DFT results

- hexagonal RbAlSbH (P63mc): HSE elastic constant C33 41.74 GPa, elastic constant C44 15.34 GPa, Poisson's ratio (Hill average) 0.229, longitudinal speed of sound in a polycrystal 3.865 km/s, transverse speed of sound in a polycrystal 2.292 km/s, elastic Debye temperature 250.0 K
- rhombohedral RbAlBiH (R3m): r²SCAN mean electron mass 0.08 electron masses
- C2H6N4S2 (P21/c): RS-DDH calculated smallest direct gap 3.693 eV
- rhombohedral Ru2NiAl4 (R-3m): HSE (remark: without LO-TO splitting) top optical phonon 386 cm⁻¹
- monoclinic Sc2Cu6Ge (C2/m), at 3 GPa: r²SCAN lattice constant a 8.478 Å, lattice constant b 5.206 Å, lattice constant c 5.791 Å, density 7.158 g/cm³, mean distance to the nearest neighbour 2.429 Å, shortest distance from Sc to its first shell of neighbours 2.721 Å
- Zr3TiO8 (P-43m): TM volume 11.0 Å³ per atom
- trigonal NbNi2Rh3Al2 (P3m1): r²SCAN density 8.527 g/cm³, mean distance to the nearest neighbour 2.460 Å, lattice constant a 4.054 Å, lattice constant c 7.840 Å, mean distance from the Rh site to its first shell of neighbours 2.657 Å
- monoclinic CH6N4O4 (P21/c): PET-MAD-S 1.6+D3(BJ) (machine-learned potential) volume 8.6 Å³ per atom [lab value: volume = 9.09 Å³/atom (296 K, diffraction)]